Calculated properties

Compound & Symmetry & Case & Theory & Remark & Result & experiment \\
\hline
SrLaNiO$_{4}$ & I4mm & (100)-oriented surface, 7.6 Å thick film & PBEsol & - & DOS within ~0.2 eV of E$_{F}$ 0.319 states/eV per atom; DOS spin polarization near E$_{F}$ -58.77 %; largest local magnetic moment (spin contribution) 0.508 μB & - \\
GeRhTe3 & R-3 & sheet, 2 layers & r²SCAN+D3(BJ) & - & energy of cleavage 0.38 J/m² & - \\
Co$_{4}$PtAl$_{5}$ & P4/mmm & - & r²SCAN & - & cell length a 2.806 angstrom; unit-cell parameter c 15.11 angstrom & - \\
Ca$_{2}$PtAu & Fm$\bar{3}$m & Y substituting for Ca, 1 of 16 replaced & PET-OMat-S (machine-learned potential) & - & ΔE$_{sub}$ -0.48 eV & - \\
Na2PbMnBr6 & R3 & I substituting for Br (site 1 of 2), 1 in 18 & HISS & - & calculated maximum bandgap in the neighbourhood of the Fermi energy 4.196 eV; calculated energy gap between occupied and unoccupied states 4.196 eV; total spin moment m$_{s}$ of the cell 15 μB; largest local magnetic moment (spin contribution) 4.707 μB & - \\
CaTi$_{2}$O$_{4}$ & Cmcm & - & PBEsol & - & mean atomic volume 10.5 Å3/atom & volume = 10.87 Å³/atom (diffraction) \\
GeSSe & Pmm2 & - & LDA & doubtful: it relaxed to a cell whose proportions differ from the given one's by over 8% & DOS within ~0.2 eV of E$_{F}$ 0.141 states/eV per atom & - \\
Ba2Sr2Ca3 & P-1 & (100) surface, 7.7 Å film & PBEsol & - & DOS within ~0.2 eV of E$_{F}$ 1.741 states/eV per atom & - \\
double perovskite LiLa$_{2}$NbO$_{6}$ & - & - & PBEsol & - & θ$_{D}$^el 423.8 K & - \\
Ti$_{2}$NbSn & Ama2 & neutral Sn antisite on the Ti site (site 2 of 2), calculated in a cell of 32 atoms & r²SCAN+SOC & - & DOS within ~0.4 eV of E$_{F}$ 1.111 states/eV per atom & - \\
CaCdPH & P63mc & - & PET-MAD-S 1.6 (machine-learned potential) & - & G$_{Hill}$ 35.76 GPa; Young's modulus (Voigt–Reuss–Hill average) 87.26 GPa; single-crystal elastic constant C11 109.7 GPa; single-crystal elastic constant C12 33.62 GPa; single-crystal elastic constant C13 29.52 GPa; single-crystal elastic constant C33 72.94 GPa & - \\
CoNi$_{4}$Cu$_{5}$ & C2/m & - & r²SCAN & - & cell length a 12.74 angstrom; b lattice parameter 3.561 angstrom; unit-cell parameter c 4.986 angstrom; mass density 9.227 g/cm^3; mean NN distance 2.457 angstrom; conventional-cell β 103.4 deg & - \\
VNbO$_{4}$ & P2/c & - & HSE06 & - & largest local magnetic moment (spin contribution) 1.646 μB & - \\
BeCd$_{4}$SSe$_{4}$ & R3m & (11$\bar{2}$0)-oriented surface, 6.2 Å thick film & r²SCAN & - & E$_{vac}$ − E$_{VBM}$ 5.98 eV & - \\
Ca3La3Sn4 & Amm2 & Zr substituting for La (site 1 of 2), 1 in 9 & HISS & - & DOS within ~0.4 eV of E$_{F}$ 0.409 states/eV per atom & - \\
MgMnSn & P4/nmm & Zn substituting for Mg, 1 of 8 replaced & PBEsol+DMFT & - & largest long-lived d-shell local moment in the paramagnetic state 3.442 μB; instantaneous d-shell moment (maximum over sites) 3.595 μB & - \\